DFT results

## ordered W<sub>0.25</sub>Mo<sub>0.75</sub>Se<sub>0.25</sub>Te<sub>1.75</sub> (space group P3m1), neutral tungsten-on-tellurium antisite defect (site 5 of 7), supercell size: 36 atoms
rVV10 results
mean outward displacement of first-shell atoms from the defect site: -0.171 Å
maximum host-atom displacement: 0.171 Å

## MgAl3 (space group Cmmm), Si substituting for Al (next to 8 Al and 4 Mg), 1 in 24
GGA-PBE results
remark: doubtful: it includes the strain energy of another functional's geometry
ΔE<sub>sub</sub>: 0.40 eV

## ordered Mg<sub>0.5</sub>Zn<sub>0.5</sub>O(10-10) surface (space group R-3m), 3.5 Å thick layer
PBE+D3(BJ) results
computed bandgap energy: 1.38 eV
experiment: Mg0.5Zn0.5O (alloy, P63mc): band gap 4.5 eV (film)

## YAlO3 (space group Pnma), (100) surface, 5.3 Å film
PW91 results
remark: doubtful: it includes the strain energy of another functional's geometry
surface energy: 1.49 J m⁻²

## zinc-blende BN(110) surface, 9.0 Å thick layer
GGA-PBEsol results
computed lowest direct bandgap: 2.615 eV
experiment: BN (hexagonal (h-BN), P63/mmc): smallest direct gap 6.45 eV (film, doped, 300 K, photocurrent excitation spectroscopy)

## ordered Hf<sub>0.5</sub>Ti<sub>0.5</sub>Ge<sub>0.5</sub>Si<sub>1.5</sub> (space group C2)
GGA-PBE results
density of electronic states g(E) within roughly 0.2 eV on either side of the Fermi level: 0.330 states/eV per atom

## tetragonal perovskite BaTiO<sub>3</sub>, neutral titanium vacancy defect, supercell size: 30 atoms
GGA-PBEsol results
total spin magnetic moment of the cell: 3.998 μB
maximum site-projected spin moment: 0.369 μB

## ordered AlP<sub>0.4</sub>As<sub>0.6</sub>(11-20) surface (space group R3m), 5.9 Å thick layer
r2SCAN meta-GGA results
mean nearest-neighbour distance: 2.383 Å
film thickness measured between the outermost atomic centers: 4.472 Å
shortest interatomic distance: 2.311 Å

## TaTe<sub>2</sub> (space group P6<sub>3</sub>/mmc)
PBE+D3(BJ) results
ΔH<sub>f</sub>: -0.34 eV/atom

## Cd<sub>3</sub>Ag<sub>2</sub>Hg<sub>10</sub>Te<sub>15</sub> (space group P1), closely spaced dopants
DFT-LDA results
remark: doubtful: it includes the strain energy of another functional's geometry
energy change ΔE on forming the pair from isolated defects: 0.097 eV

## wurtzite LiF, sulfur incorporated on the fluorine sublattice, sublattice concentration 1/18
GGA-PBEsol results
ΔE<sub>sub</sub>: 6.49 eV

## NbMo<sub>2</sub>(100) surface (space group Fmmm), 8.0 Å thick layer
GGA-PBEsol results
density of electronic states g(E) within roughly 0.2 eV on either side of the Fermi level: 1.062 states/eV per atom

## LiAlH4 (space group P-43m), (110) surface, 5.7 Å film
GGA-PBEsol results
CBM depth below vacuum: 2.58 eV

## rutile-type SiO<sub>2</sub>(110) surface, 11.8 Å thick layer
HSE06@PBE results
computed bandgap energy: 6.02 eV
experiment: bulk SiO2 (P42/mnm): optical gap 8.75 eV (single crystal, 290 K, optical absorption threshold)

## PtAl<sub>4</sub> (space group I4/m)
GGA-PBEsol results
cell parameter a: 6.202 Å
c lattice constant: 3.957 Å
density: 6.611 g/cm^3
mean nearest-neighbour distance: 2.731 Å
shortest interatomic distance: 2.731 Å

## AgAl(10-10) surface (space group R-3m), 5.1 Å thick layer
EAM (force field) results
surface energy: 1.09 J m⁻²